With PBEsol, we obtain for Cu5AuSn2 [Amm2] an average volume per atom of 14.8 A^3/atom.
With PBEsol, we obtain for TiO2-II [Pbcn] (-1% uniaxial strain along [010]) an average volume per atom of 10.1 A^3/atom. Measurements on unstrained TiO2 (P42/mnm) find a volume of 10.41 Å³/atom (diffraction).
Calculations on NbV4Si3 [I4/mcm, No. 140] (+3.6% isotropic strain within the (001) plane) with r2SCAN yield an average volume per atom of 14.3 A^3/atom.
Calculations on WGePbO6 [P2, No. 3] with PET-OMAD-S (machine-learned potential) yield an average volume per atom of 20.6 A^3/atom.
Calculations on ordered Cd0.5Zn0.5S [P3m1, No. 156] (+2.4% isotropic strain within the (10-10) plane) with r2SCAN yield an average volume per atom of 22.9 A^3/atom.
With LDA, we obtain for Pb2SnSe3 [P-3m1, No. 164] an average volume per atom of 27.0 A^3/atom.
With PBEsol, we obtain for CoRh [P3m1, No. 156] an average volume per atom of 12.3 A^3/atom.
With PET-OMAD-S+D3(BJ) (machine-learned potential), we obtain for ordered Ga0.4Al0.6P0.4As0.6 [Imm2, No. 44] (-1% isotropic strain within the (100) plane) an average volume per atom of 20.9 A^3/atom.
Calculations on double perovskite Ba2ZnMoO6 (under 4.5 GPa) with PET-OMat-S (machine-learned potential) yield an average volume per atom of 13.4 A^3/atom.
Calculations on Mg2CdZn3O6 [P3m1, No. 156] with MACE-MPA-0 (machine-learned potential) yield an average volume per atom of 13.0 A^3/atom.
With MACE-MPA-0 (machine-learned potential), we obtain for CrTiN2 [P4/mmm, No. 123] (uniaxial strain ε = +2.4% along [001]) an average volume per atom of 8.9 A^3/atom.
Calculations on CsCu2Cl3 [Cmcm, No. 63] (+3% isotropic strain within the (001) plane) with PBEsol yield an average volume per atom of 26.5 A^3/atom. Measurements on unstrained CsCu2Cl3 (Cmcm) find a volume of 26.35 Å³/atom (diffraction).
With PW91, we obtain for BiTaO4 [I41/a] an average volume per atom of 14.0 A^3/atom. When BiTaO4 (Pnna) is measured, the volume is 13.72 Å³/atom (diffraction).
Calculations on ordered Hf0.25Zr0.5Ti0.25O2 [Pm, No. 6] (-1.5% isotropic strain within the (001) plane) with SevenNet-l3i5+D3(BJ) (machine-learned potential) yield an average volume per atom of 19.5 A^3/atom.
Calculations on Co3Ni20P6 [Fm-3m] with PBE yield an average volume per atom of 11.4 A^3/atom.
Calculations on W2CuAl5 [P4/mmm] (+0.8% biaxial strain in the (110) plane) with EAM (force field) yield an average volume per atom of 16.3 A^3/atom.
With SevenNet-0+D3(BJ) (machine-learned potential), we obtain for GaAlAsSb [Pmm2] (-1% biaxial strain in the (001) plane) an average volume per atom of 25.4 A^3/atom.
Calculations on Ge2Sb2S5 [Cm, No. 8] with LDA yield an average volume per atom of 22.0 A^3/atom.
Calculations on Ba4Zr3SnO12 [Im-3m, No. 229] with MACE-MPA-0 (machine-learned potential) yield an average volume per atom of 15.2 A^3/atom.
Calculations on SnZnO2 [P4/nmm, No. 129] with rev-vdW-DF2 yield an average volume per atom of 15.1 A^3/atom.
Calculations on tetragonal lead titanate [P4mm, No. 99] (uniaxial strain ε = +1.5% along [110]) with PET-OMat-S+D3(BJ) (machine-learned potential) (remark: doubtful: it relaxed to a cell whose proportions differ from the given one's by over 8%) yield an average volume per atom of 12.8 A^3/atom. In experiments on unstrained PbTiO3 (P4mm), the volume is 12.67 Å³/atom (158 K, diffraction).
With optB88-vdW, we obtain for PbSn4Se5 [I4/mmm, No. 139] an average volume per atom of 29.1 A^3/atom.
Calculations on AgBiNCl [R3m, No. 160] with LDA yield an average volume per atom of 18.6 A^3/atom.
With LDA, we obtain for MgGeSn2O6 [R3] an average volume per atom of 11.9 A^3/atom.
With PET-MAD-S 1.6+D3(BJ) (machine-learned potential), we obtain for ordered Ga0.5Al0.5As [Cm, No. 8] (R3m ordering) an average volume per atom of 22.5 A^3/atom.
Calculations on fluorite-type lanthanum dihydride with rSCAN yield an average volume per atom of 15.1 A^3/atom. Experimentally, LaH2 (Fm-3m) has a volume of 15.09 Å³/atom (diffraction).
Calculations on Zn2NI [P3m1] with PET-OMAD-S+D3(BJ) (machine-learned potential) yield an average volume per atom of 18.5 A^3/atom.
With PBE+D3, we obtain for In3GaTe4 [P3m1] an average volume per atom of 34.9 A^3/atom.
With AM05, we obtain for antiperovskite Fe3AlC (-0.75% isotropic strain within the (110) plane) an average volume per atom of 10.0 A^3/atom.
With PBEsol, we obtain for ordered Ga0.4Al0.6 [Immm, No. 71] an average volume per atom of 16.6 A^3/atom.
With spline MEAM (force field), we obtain for tantalum [Im-3m, No. 229] an average volume per atom of 18.4 A^3/atom. When it is measured, the volume is 18.01 Å³/atom (diffraction).
Calculations on Sc8P3I3 [C2/m, No. 12] with SevenNet-0 (machine-learned potential) yield an average volume per atom of 24.2 A^3/atom.